Q: What does r2SCAN meta-GGA give for monoclinic BaIr2Se4 (P2_1/m, monoclinic)?
A: The volume per atom is 25.6 Å³/atom.

Q: What does r2SCAN meta-GGA give for monoclinic Sc4OsCl4 (C2/c, monoclinic)?
A: The volume per atom is 21.9 Å³/atom.

Task: estimate the r2SCAN+D4 result for rhombohedral (PCl3)(P4O9) (R3m, rhombohedral).
Answer: volume per atom 18.7 Å³/atom

Q: What does HSE06 hybrid DFT give for hexagonal LiVCl3 (P6_322, hexagonal)?
A: The volume per atom is 20.5 Å³/atom.

Q: What does r2SCAN meta-GGA give for orthorhombic chromium(VI) oxide (Ama2, orthorhombic) (treated as non-magnetic)?
A: The volume per atom is 14.7 Å³/atom.
When CrO3 (Ama2) is measured, the volume is 14.71 Å³/atom (diffraction).

Q: What does r2SCAN meta-GGA give for cubic disodium chromate (Fd-3m, cubic)?
A: The volume per atom is 12.3 Å³/atom.
As measured, Na2CrO4 (Cmcm) has a volume of 13.84 Å³/atom (diffraction).

Q: What does r2SCAN meta-GGA give for orthorhombic MgSnAsP (I2_12_12_1, orthorhombic)?
A: The volume per atom is 26.3 Å³/atom.

Q: What does r2SCAN meta-GGA give for orthorhombic ThNi3Pd2 (Cmmm, orthorhombic)?
A: The volume per atom is 15.5 Å³/atom.

Task: estimate the r2SCAN meta-GGA result for monoclinic LaZrPN4 (P2_1/m, monoclinic).
Answer: volume per atom 13.1 Å³/atom

Task: estimate the r2SCAN meta-GGA result for monoclinic rhodium(III) oxide hydroxide (P2_1/c, monoclinic).
Answer: volume per atom 8.2 Å³/atom

Task: estimate the r2SCAN+U result for tetragonal perovskite strontium chromite.
Answer: volume per atom 11.1 Å³/atom

Task: estimate the DFT (PBE) result for tetragonal HfIr2Pt (P4/mmm, tetragonal).
Answer: volume per atom 15.8 Å³/atom